LiFeW2O8 (space group C2/c), Sn(Fe) defect, 1/4 substitution by r2SCAN+rVV10 (remark: not the ground state) => net spin magnetic moment per cell 14 Bohr magnetons, highest spin moment of any atom 3.920 Bohr magnetons
Ti3GaN2 (space group P63/mmc), C(N) defect, 1/16 substitution by HSE06 => DOS within ~0.4 eV of E_F 0.377 states/eV per atom
Rb2NiH4, film with its surfaces parallel to the (100) planes, roughly 9 angstroms thick, using the ordered phase's crystallographic axes, outermost hydrogen atoms replaced by fluorine by HLE16 => calculated minimum direct band gap 1.658 eV
Ag2V3S6Te (space group P-62m) by r2SCAN+rVV10 (remark: doubtful: it includes the strain energy of another functional's geometry) => formation energy -0.92 eV per atom
TlAt (thallium astatide) (space group Fm-3m), (0 0 1) slab, 10.5 Å thick layer by PBEsol => surface energy per unit area 0.10 J m⁻²
Ba5P4 (0 0 1) (space group Cmce), 4.2 Å thick layer by PBEsol => VBM depth below vacuum 1.85 eV
Ti2Ga3 (space group P4/m) by PET-OMat-S (machine-learned potential) => atomic volume 15.9 Å3/atom; vs experiment: volume = 15.84 Å³/atom (diffraction)
TiVRhGa (1 1 0) (space group F-43m), 4.3 Å thick layer by r2SCAN => net magnetic moment μ 0.77 μ_B/atom